Calculated properties

According to r2SCAN meta-GGA, InGa4P4As [R3m] has a volume of 21.8 Å³/atom. According to PET-OMat-S (machine-learned potential), Fe5Co6Ge [Immm] has a volume of 11.6 Å³/atom. At the PET-OMat-S+D3(BJ) (machine-learned potential) level, Bi2In2Sb2Se9 [C2/m] shows a volume of 26.6 Å³/atom. At the r2SCAN meta-GGA level, AgScO2 [C2/m] shows a volume of 13.9 Å³/atom. At the SevenNet-l3i5 (machine-learned potential) level, IrCo2 [C2/m] shows a volume of 12.4 Å³/atom. According to PET-OMat-S (machine-learned potential), CaPd2In7 [I4/mmm] has a volume of 23.9 Å³/atom. According to GGA-PBEsol, Ir3Co4 [I4/mmm] (remark: doubtful: it relaxed to a cell whose proportions differ from the given one's by over 8%) has a volume of 12.1 Å³/atom. At the optB88-vdW level, Nb2ZrVB3 [Cm] shows a volume of 13.7 Å³/atom. At the r2SCAN meta-GGA level, AgSb3 [R-3m] shows a volume of 26.3 Å³/atom. At the HSE06 hybrid DFT level, ScAgCrWO8 [I-4m2] shows a volume of 13.4 Å³/atom. According to r2SCAN meta-GGA, ZrNb4VIr2 [P-4m2] has a volume of 16.9 Å³/atom. According to PET-OMat-S (machine-learned potential), TaVSi [P4/nmm] has a volume of 14.7 Å³/atom. According to GGA-PBEsol, Cs2YbCl4 [I4/mmm] has a volume of 34.4 Å³/atom. According to SevenNet-0 (machine-learned potential), FeCo5 [Cmmm] has a volume of 11.1 Å³/atom. According to r2SCAN meta-GGA, AlIn3O4 [Amm2] has a volume of 16.8 Å³/atom. At the GGA-PBEsol level, Mg2Pd3Zn4 [C2/m] shows a volume of 14.6 Å³/atom. According to MACE-MPA-0 (machine-learned potential), Co2TiSnO6 [R3] has a volume of 11.3 Å³/atom. According to GGA-PBEsol, AuZn [P213] has a volume of 15.6 Å³/atom. In the lab, AuZn (Pm-3m) shows a volume of 15.58 Å³/atom (diffraction). At the EAM (force field) level, CoFe [Cmme] shows a volume of 11.4 Å³/atom. As measured, CoFe (Pm-3m) has a volume of 11.66 Å³/atom (diffraction). According to rigid-ion Morse (force field), Al2GeO5 [Cmcm] (remark: doubtful: it relaxed to a cell whose proportions differ from the given one's by over 8%) has a volume of 9.8 Å³/atom. At the GGA-PBEsol level, Mn4Fe7RhSi4 [P-43m] shows a volume of 10.8 Å³/atom. At the r2SCAN meta-GGA level, Ti2Pt3Cu3 [R32] shows a volume of 14.3 Å³/atom. According to GGA-PBEsol, SnO [P212121] has a volume of 19.1 Å³/atom. Experiment gives SnO (P4/nmm) a volume of 18.13 Å³/atom (296 K, diffraction). According to MEAM (force field), FePt2 [I4/mmm] has a volume of 14.0 Å³/atom.